Computed values

LiZnP (F-43m), at 12 GPa by HSE06 → computed smallest direct gap 3.336 eV
hexagonal Ge3SiC4 (P-6m2) by rev-vdW-DF2 → computed smallest direct gap 1.371 eV
monoclinic Sr4P2ClBr (P2/m) by r²SCAN → computed smallest direct gap 1.813 eV
cubic LiTaO3 (lithium metatantalate) (Pm-3m) by LDA → computed smallest direct gap 3.015 eV; vs expt.: LiTaO3 (R3c): smallest direct gap = 4.9 eV (298 K)
Rh2O3(II)-type gallia, uniaxial ε_[001] = +2%, ε⊥ = 0 by GW (G₀W₀@r2SCAN) → computed smallest direct gap 4.544 eV; vs expt.: unstrained Ga2O3 (β, C2/m): smallest direct gap = 4.9 eV (ARPES)
tetragonal N (elemental nitrogen) (P42/mnm), external pressure of 1 GPa by PBEsol+D3(BJ) → computed smallest direct gap 6.527 eV; vs expt.: N2 (Pa-3): optical gap = 8.5 eV (film, 6 K, VUV absorption)
rhombohedral ZnIn2GeO6 (R3) by HSE06 → computed smallest direct gap 3.356 eV
Pb5S2Se3 (I4/mmm) by r2SCAN50 → computed smallest direct gap 2.501 eV
BaAl2SiSe6 (P1) by r2SCANh → computed smallest direct gap 3.567 eV
SnSi5 (I-4m2) by HISS → computed smallest direct gap 1.123 eV
CH4 (C2/c), at 8 GPa by r2SCAN+D3(BJ) → computed smallest direct gap 8.997 eV
rock-salt calcia (Fm-3m), under biaxial strain of -2% in the (111) plane by DD-RSH-CAM → computed smallest direct gap 7.342 eV; vs expt.: unstrained CaO (NaCl type, Fm-3m): smallest direct gap = 6.88 eV (single crystal, 2 K, direct gap at X point)
AgMgInS3 (Cm) by optB88-vdW+U → computed smallest direct gap 0.688 eV
tetragonal ScInN2 (P-4m2), uniaxial ε_[001] = +1.5%, ε⊥ = 0 by PBEsol → computed smallest direct gap 1.850 eV
orthorhombic Cu6SnWSe4S4 (Imm2), under biaxial strain of +1.6% in the (010) plane by DD-RSH-CAM → computed smallest direct gap 1.799 eV
tetragonal LiCuInAlTe4 (I-4), +3% uniaxial deformation along [110] by GLLB-SC → computed smallest direct gap 2.279 eV